{"formula": "Mg8Ca13Te7O42", "sg": "Cm, #8", "xc": "r2SCAN meta-GGA", "remark": "without LO-TO splitting", "maximum zone-center phonon frequency (no LO-TO splitting) [cm⁻¹]": 786}
{"formula": "sodium gold selenide NaAuSe", "sg": "I4/mmm, #139", "xc": "r2SCAN+rVV10", "remark": "without LO-TO splitting", "maximum zone-center phonon frequency (no LO-TO splitting) [cm⁻¹]": 236}
{"formula": "LiAlC2N4", "sg": "P2/m, #10", "xc": "r2SCAN+rVV10", "remark": "without LO-TO splitting", "maximum zone-center phonon frequency (no LO-TO splitting) [cm⁻¹]": 2170}
{"formula": "lithium gold sulfide Li3AuS2", "sg": "Ibam, #72", "xc": "r2SCAN+rVV10", "remark": "without LO-TO splitting", "maximum zone-center phonon frequency (no LO-TO splitting) [cm⁻¹]": 414}
{"formula": "Nd2Ti2O5Se2", "sg": "Cmmm", "xc": "r2SCAN meta-GGA", "remark": "without LO-TO splitting", "maximum zone-center phonon frequency (no LO-TO splitting) [cm⁻¹]": 922}
{"formula": "RbIBr2", "sg": "C2/m, #12", "xc": "r2SCAN+rVV10", "remark": "without LO-TO splitting", "maximum zone-center phonon frequency (no LO-TO splitting) [cm⁻¹]": 168}
{"formula": "BaTeO3", "sg": "P21/m, #11", "xc": "r2SCAN+rVV10", "remark": "without LO-TO splitting", "maximum zone-center phonon frequency (no LO-TO splitting) [cm⁻¹]": 752, "expt.": "highest zone-centre phonon = 750 cm⁻¹ (infrared absorption)"}
{"formula": "neodymium titanium oxide Nd6Ti8O25", "sg": "C2/c, #15", "xc": "r2SCAN meta-GGA", "remark": "without LO-TO splitting", "maximum zone-center phonon frequency (no LO-TO splitting) [cm⁻¹]": 1036}
{"formula": "BaAl2Si2O8", "sg": "C2/c", "xc": "r2SCAN meta-GGA", "remark": "without LO-TO splitting", "maximum zone-center phonon frequency (no LO-TO splitting) [cm⁻¹]": 1103}
{"formula": "BiSeCl", "sg": "Pnma, #62", "xc": "r2SCAN+rVV10", "remark": "without LO-TO splitting", "maximum zone-center phonon frequency (no LO-TO splitting) [cm⁻¹]": 231}
{"formula": "NaMgBO3", "sg": "P213", "xc": "r2SCAN meta-GGA", "remark": "without LO-TO splitting", "maximum zone-center phonon frequency (no LO-TO splitting) [cm⁻¹]": 1324}
{"formula": "TaO4Cl", "sg": "P21, #4", "xc": "r2SCAN+rVV10", "remark": "without LO-TO splitting", "maximum zone-center phonon frequency (no LO-TO splitting) [cm⁻¹]": 826}
{"formula": "NaPF6", "sg": "P6322, #182", "xc": "r2SCAN+rVV10", "remark": "without LO-TO splitting", "maximum zone-center phonon frequency (no LO-TO splitting) [cm⁻¹]": 881}
{"formula": "TaCaO2N", "sg": "Pmc21, #26", "xc": "r2SCAN meta-GGA", "remark": "without LO-TO splitting", "maximum zone-center phonon frequency (no LO-TO splitting) [cm⁻¹]": 969}
{"formula": "RbNaBe2B2O6", "sg": "P-3m1, #164", "xc": "HSE06 hybrid DFT", "remark": "without LO-TO splitting", "maximum zone-center phonon frequency (no LO-TO splitting) [cm⁻¹]": 1326}
{"formula": "Na3H3O2", "sg": "Cm, #8", "xc": "r2SCAN meta-GGA", "remark": "without LO-TO splitting", "maximum zone-center phonon frequency (no LO-TO splitting) [cm⁻¹]": 3736}
{"formula": "cesium bismuth magnesium selenide CsBiMgSe3", "sg": "Cmcm, #63", "xc": "r2SCAN+rVV10", "remark": "without LO-TO splitting", "maximum zone-center phonon frequency (no LO-TO splitting) [cm⁻¹]": 327}
{"formula": "potassium palladium telluride K6PdTe2", "sg": "P-62m, #189", "xc": "r2SCAN+rVV10", "remark": "without LO-TO splitting", "maximum zone-center phonon frequency (no LO-TO splitting) [cm⁻¹]": 150}
{"formula": "lithium uranium oxide Li4UO5", "sg": "I4/m, #87", "xc": "r2SCAN+rVV10", "remark": "without LO-TO splitting", "maximum zone-center phonon frequency (no LO-TO splitting) [cm⁻¹]": 719}
{"formula": "cesium strontium chloride Cs2SrCl4", "sg": "I-42d, #122", "xc": "r2SCAN+rVV10", "remark": "without LO-TO splitting", "maximum zone-center phonon frequency (no LO-TO splitting) [cm⁻¹]": 193}
{"formula": "lithium calcium magnesium arsenide Li5Ca4MgAs5", "sg": "R3m, #160", "xc": "r2SCAN+rVV10", "remark": "without LO-TO splitting", "maximum zone-center phonon frequency (no LO-TO splitting) [cm⁻¹]": 450}
{"formula": "Hf2SiO6", "sg": "Imm2, #44", "xc": "r2SCAN meta-GGA", "remark": "without LO-TO splitting", "maximum zone-center phonon frequency (no LO-TO splitting) [cm⁻¹]": 902}
{"formula": "Tl2Na2SiSe4", "sg": "C2/c, #15", "xc": "r2SCAN+rVV10", "remark": "without LO-TO splitting", "maximum zone-center phonon frequency (no LO-TO splitting) [cm⁻¹]": 424}
{"formula": "Na3IrF6", "sg": "R-3", "xc": "r2SCAN+rVV10", "remark": "without LO-TO splitting", "maximum zone-center phonon frequency (no LO-TO splitting) [cm⁻¹]": 563}